AlErF$_{6}$ (space group Fm$\bar{3}$m, no. 225), (100) slab by r2SCAN+rVV10 (remark: about 0.9 eV less on a face of like energy; 4f levels left out) → depth of the conduction band minimum below the vacuum level in semilocal DFT 3.69 eV, VBM depth below vacuum (semi-local functional) 11.70 eV
As$_{2}$CaMg$_{2}$ (space group P$\bar{3}$m1, no. 164) by G0W0 from r2SCAN (with r2SCAN's spin-orbit coupling added) → calculated lowest direct G₀W₀ quasiparticle gap including SOC 2.86 eV, calculated ΔE$_{g}$ (direct minus fundamental, SOC-corrected G0W0) 0.44 eV
NbW$_{4}$ (space group R$\bar{3}$m, no. 166) by DFT (r2SCAN) → net spin moment 0.00 μ_B/atom
half-Heusler InLiSn (space group F$\bar{4}$3m, no. 216) by DFT (r2SCAN) (remark: without spin-orbit coupling) → calculated E$_{g}$ 0.00 eV
Nb$_{3}$Te (space group Pm$\bar{3}$n, no. 223), (100) slab by r2SCAN+rVV10 → specific surface energy 2.20 J/m^2
AgZnGaTe3 (space group Cm), (112) surface by r2SCAN+rVV10 → specific surface energy 0.41 J/m^2
In2SnTe (space group P-4m2) by DFT (r2SCAN) → calculated density 5.40 g/cc, atomization energy per atom 2.81 eV per atom, DOS at the Fermi level 0.003 per eV per atom
CaIn$_{8}$Mg$_{7}$S$_{4}$Se$_{16}$ (space group P3m1, no. 156) by HSE06+D3 → net spin moment 0.00 μ_B/atom
chalcopyrite AuInTe$_{2}$, (102) slab by r2SCAN+rVV10 → specific surface energy 0.36 J/m^2
Al$_{16}$HgNi$_{7}$O$_{32}$ (space group Cm, no. 8) by r2SCAN+U → calculated E$_{g}$ 3.10 eV
F$_{6}$SnZr (space group P2/c, no. 13) by r2SCAN+rVV10 → modulus of rigidity 27 GPa, modulus of elasticity 69 GPa
Y$_{5}$Zn$_{2}$ (space group C2/c, no. 15) by DFT (r2SCAN) (remark: the magnetic order is undecided) → highest magnetic moment on any atom 0.06 μB, J$_{s}$ 0.04 T, abs(P(E$_{F}$)) 38 %, lowest energy among non-FM spin configurations, referenced to FM 1 meV per magnetic atom
SnGeS3 (space group P21/c) by DD-RSH-CAM with spin-orbit coupling → calculated smallest vertical gap relative to the band gap E$_{g}$, both from DD-RSH-CAM 0.13 eV
Cd$_{3}$OZr$_{3}$ (space group Fd$\bar{3}$m, no. 227), compare: mixture by DFT (PBEsol) → PBEsol band gap 0.00 eV
CaI$_{3}$K (space group Cmcm, no. 63) by r2SCAN+U ΔSCF → Stokes shift energy of trivalent cerium 0.10 eV
CaYCu4Si4 (space group P4/mmm), (103) surface by the study of adsorption in BEEF-vdW (on RPBE's structures) → Bayesian error estimate σ for the adsorption energy of hydrogen (BEEF-vdW) 0.06 eV, Bayesian error estimate σ for the adsorption energy of sulfur (BEEF-vdW) 0.14 eV, Bayesian error estimate (BEEF-vdW) for the difference in hydrogen and sulfur adsorption energies 0.10 eV
Bi2(SeO3)2(SeO4) (space group C2/c), Sb on Bi's site by the study of a defect (r2SCAN, against HSE06's band edges, with one trapped carrier's self-interaction removed) → ΔE$_{f}$ of the defect at midgap under optimal growth conditions for its formation 0.85 eV
LaRh2B2 (space group Fddd) by DFT (r2SCAN) → calculated density 8.06 g/cc, energy relative to the most stable decomposition products -9 meV per atom, atomization energy per atom 6.20 eV per atom, DOS at the Fermi level 0.38 per eV per atom
tellurantimony (Sb$_{2}$Te$_{3}$) by hybrid DFT (HSE06) → calculated E$_{g}$ 0.44 eV; vs lab value: band gap = 0.2 eV (layered quintuple-layer structure, scanning tunneling spectroscopy)
Cd2Ti3O8 (space group C2/m) by the study of doping limits (r2SCAN, against HSE06's band edges) → E$_{CBM}$ − E$_{pin}$ for n-type doping 0.31 eV, p-type dopability limit above the valence band edge 1.67 eV
Er$_{2}$I$_{2}$Sn (space group R$\bar{3}$m, no. 166) by r2SCAN+rVV10 (remark: 4f moments left out) → net spin moment 0.00 μ_B/atom
β-GaLiO$_{2}$ by DFT (r2SCAN) → calculated min. direct gap 3.97 eV; vs lab value: band gap = 5.2 eV
BHf$_{4}$N$_{2}$ (space group R$\bar{3}$m, no. 166) by DFT (PBEsol) → modulus of rigidity 119 GPa, modulus of elasticity 298 GPa
B1 SbY by DFT (PBEsol) → calculated density 6.11 g/cc, DOS at the Fermi level 0.15 per eV per atom; vs lab value: density = 5.97 g/cm³ (298 K)
chalcopyrite As$_{2}$MgSi by derived from HSE06, and from the study of doping limits (r2SCAN+rVV10, against HSE06's band edges) → separation of the n-type and p-type Fermi-level pinning energies 1.70 eV
MnSn$_{2}$Y (space group Pbam, no. 55) by DFT (r2SCAN) → cell volume per atom 23.2 A^3/atom
Ag2BeSiS4 (space group I-4) by HSE06+D3 → calculated E$_{g}$ 3.43 eV
Y3AsSe2 (space group Immm) by DFT (r2SCAN) → cell volume per atom 24.2 A^3/atom
Bi2CdO4 (space group P2/c) by hybrid DFT (HSE06) → calculated E$_{g}$ 2.23 eV
AlInTe$_{4}$Zn (space group I$\bar{4}$, no. 82) by HSE06+D3 → net spin moment 0.00 μ_B/atom
Pd$_{3}$Sc$_{2}$Sn (space group P$\bar{3}$m1, no. 164) by DFT (r2SCAN) → calculated E$_{g}$ 0.00 eV
Hf2ZnAl3 (space group P63/mmc), (11-20) surface by DFT (r2SCAN) → E$_{vac}$ − E$_{F}$ 4.30 eV